Calculations on Ge substituting for Al in wurtzite AlN in P63mc (1 in 18) with LDA yield a ΔE_sub of 4.99 eV.
Calculations on Al_V^0 (5-fold site) in VAlC2 in P3m1 (32-atom cell, from the pure elements) with PBE yield a formation enthalpy of 0.93 eV.
Calculations on Bi substituting for Hg in CdHgZnSe3 in Imm2 (1 in 5) with PBEsol (remark: doubtful) yield a ΔE_sub of 1.07 eV.
Calculations on the (11-20) surface plane of WC-type NbN (5.9 Å film) with PBEsol yield a surface energy γ of 3.17 J/m².
Calculations on SrAl4 in I4/mmm with r2SCAN yield a lattice constant a of 4.440 Å, a c-axis length of 11.23 Å, a mass per unit volume of 2.934 g/cc, a mean NN distance of 2.799 Å and a shortest interatomic distance of 2.617 Å. Measurements on SrAl4 (I4/mmm) find a = 4.489, c = 11.276 Å (single crystal, 293 K, single-crystal X-ray diffraction) and a density of 2.948 g/cm³ (X-ray density).
With PBE, we obtain for As_Se in Cd2SeTe in P-4m2 (1 in 8) (remark: doubtful) a total magnetic moment per cell of 0.304 Bohr magnetons and a largest atomic spin magnetic moment of 0.043 Bohr magnetons.
Calculations on an isolated sheet of ZrTe2 in P-3m1 (2 layers) with PBE+D3(BJ) yield a N(E) within ~0.2 eV of E_F of 0.322 states/eV per atom.
With PBEsol, we obtain for the (100) surface plane of AlIn4P2As3 in C2 (18.7 Å film) an electron affinity χ of 3.55 eV.
With LDA, we obtain for an isolated sheet of GaInSe2 in P-3m1 (1 layer) (remark: doubtful) an ionisation energy of 6.12 eV.
With rev-vdW-DF2, we obtain for an isolated sheet of 3R-NbS2 (2 layers) a work function Φ of 6.25 eV.
With PBEsol, we obtain for the (001) surface plane of Ni4HfAs2 in P42/mnm (9.4 Å film) (remark: doubtful: it includes the strain energy of another functional's geometry) a surface energy γ of 1.84 J/m².
Calculations on the (100) surface plane of SnNi3 in Pmmn (8.4 Å film) with LDA (remark: doubtful) yield a N(E) within ~0.2 eV of E_F of 0.986 states/eV per atom.
With PBEsol, we obtain for ZrHfO4 in I41/a a mass per unit volume of 8.380 g/cc, a mean NN distance of 2.064 Å, a lattice constant a of 5.057 Å, a c-axis length of 10.34 Å, an average distance from Zr to its 4 nearest neighbors of 2.073 Å and an average distance from Hf to its 4 nearest neighbors of 2.062 Å.
With HSE06, we obtain for the (100) surface of BaBiO2Br in I4mm (8.1 Å film) an ionisation energy of 5.54 eV.
Calculations on HgCd4Te2Se3 in Cm with r2SCAN yield a formation energy per atom of -0.57 eV atom⁻¹.
With PBE, we obtain for the (100) surface plane of LaSbOSe2 in P4/nmm (6.1 Å film) a calculated E_gap of 0.00 eV. As measured, bulk LaSbOSe2 (P4/nmm) has a band gap of 1.0 eV (powder, diffuse reflectance).
With PBE, we obtain for Y substituting for La in La4Bi3 in I-43d (1 in 16) a lattice constant a of 9.857 Å, an average distance from the dopant site to its 9 nearest neighbors of 3.505 Å and a relative change in mean atomic volume of -0.915 %.
Calculations on the (010) surface plane of In6P5As in Cm (18.8 Å film) with PBE (remark: doubtful: it includes the strain energy of another functional's geometry) yield a surface energy γ of 0.60 J/m².
Calculations on Al3Ga2As5 in Cm with LDA (remark: doubtful: it includes the strain energy of another functional's geometry) yield a formation energy per atom of -0.43 eV atom⁻¹.
With r2SCAN+D3(BJ), we obtain for Ga8TeSSe6 in Cm a mass per unit volume of 4.979 g/cc, a mean NN distance of 2.439 Å, a lattice constant a of 32.83 Å, a unit-cell parameter b of 3.777 Å, a c-axis length of 6.527 Å and a lattice parameter β (conventional cell) of 100.9 deg.
Calculations on Li3NaCl4 in Pm-3m with BLYP yield a calculated E_gap of 6.14 eV.
With HSE06@PBE, we obtain for AlGa3O6 in R3 a calculated largest E_g near the Fermi energy of 4.666 eV and a calculated electronic gap between occupied and empty levels of 4.666 eV. Measurements on Al0.5Ga1.5O3 (alloy, monoclinic beta, C2/m) find a band gap of 5.15 eV (film, XPS energy loss onset).
Calculations on AlScN2 in P-4m2 with LDA yield an ω_max(Γ) of the simulation cell of 678.2 1/cm and a formation energy referenced to the F-43m phases of AlN and ScN of 101.0 meV/atom.
Calculations on P_C in NbZrCN in P4/mmm (under +3.6% of biaxial strain in the (001) plane (on the ordered crystal's own axes), 1 in 8) with PBE yield a N(E) within ~0.4 eV of E_F of 0.374 states/eV per atom.
With PBEsol, we obtain for Ge substituting for As in InAlAsSb in R3m (1 in 7) a N(E) within ~0.4 eV of E_F of 0.133 states/eV per atom.
Calculations on W_i^0 in ZrWS4 in P-6m2 (24-atom cell) with GFN1-xTB (tight binding) yield a N(E) within ~0.4 eV of E_F of 0.451 states/eV per atom.
Calculations on the (111) surface of cubic SrF2 in Fm-3m (13.5 Å film) with PBE yield a surface energy γ of 0.34 J/m². Measurements on it find a surface energy of 0.42 J/m² (single crystal, (111) face, cleavage).
Calculations on the (11-20) surface plane of TaZrC2 in R-3m (6.4 Å film) with PBEsol yield a work function Φ of 3.75 eV.
Calculations on Bi_Mg in SnFe2MgO6 in R3 (1 in 4) with RPBE (remark: doubtful) yield a total magnetic moment per cell of 0.255 Bohr magnetons and a largest atomic spin magnetic moment of 3.724 Bohr magnetons.
With PBEsol, we obtain for the (100) surface plane of SiGe5 in I-4m2 (4.0 Å film, hydrogen-capped) an electron affinity χ of 3.04 eV.
With PET-OMat-S (machine-learned potential), we obtain for Hf3Zr3C2N4 in Pm a transverse sound velocity v_t of the polycrystalline aggregate of 3.854 km s⁻¹ and a Θ_D (elastic) of 552.4 K.
With PBE, we obtain for Cd substituting for Zn in NaTl-type LiZn in Fd-3m (1 in 16) a N(E) within ~0.4 eV of E_F of 0.323 states/eV per atom.